Computed values

r2SCAN predicts that Cd$_{2}$Na$_{2}$Si$_{2}$O$_{7}$ in C2, #5 has a magnetic moment of 0.00 μB/atom.

PBE gives Bi$_{2}$SrO$_{6}$ in P$\bar{3}$1m, #162 a magnetic moment of 0.00 μB/atom.

r2SCAN gives BaNi$_{2}$P$_{2}$O$_{8}$ in R$\bar{3}$, #148 a magnetic moment of 0.00 μB/atom.

r²SCAN+rVV10 predicts that ordered GeTe$_{0.25}$Se$_{0.75}$ in R$\bar{3}$m, #166 has a magnetic moment of 0.00 μB/atom.

r²SCAN+rVV10 gives Pd$_{3}$Ba$_{3}$Na$_{4}$ in Cmmm, #65 a magnetic moment of 0.00 μB/atom.

r2SCAN gives Hg$_{4}$LaBa in P6/mmm, #191 a magnetic moment of 0.00 μB/atom.

r²SCAN0 gives ScP$_{3}$O$_{9}$ in P$\bar{6}$c2, #188 a magnetic moment of 0.00 μB/atom.

r²SCANh predicts that CaGa4N4 in P-3m1 has a magnetic moment of 0.00 μB/atom.

r2SCAN predicts that RhK$_{3}$O$_{4}$ in I$\bar{4}$2m, #121 has a magnetic moment of 0.00 μB/atom.

r2SCAN predicts that Pd$_{8}$Ho$_{3}$Sb$_{4}$ in Pm$\bar{3}$m, #221 (remark: 4f moments left out) has a magnetic moment of 0.00 μB/atom.

r2SCAN gives Ir$_{2}$Bi$_{2}$O$_{7}$ in Fd$\bar{3}$m, #227 a magnetic moment of 0.00 μB/atom.

PBE predicts that Rh$_{2}$GdSi$_{2}$ in I4/mmm, #139 has a magnetic moment of 0.00 μB/atom.

PBE predicts that Ga$_{4}$CaAs$_{4}$ in P$\bar{3}$m1, #164 has a magnetic moment of 0.00 μB/atom.

PBE gives CeGa2 in P6/mmm a magnetic moment of 0.00 μB/atom. In the lab, it shows a saturation moment per atom of 0.4667 μB.

PBE predicts that Co$_{2}$YGe$_{2}$ in I4/mmm, #139 has a magnetic moment of 0.00 μB/atom.

r²SCAN+D4 gives TeS$_{2}$ in Pbca, #61 a magnetic moment of 0.00 μB/atom.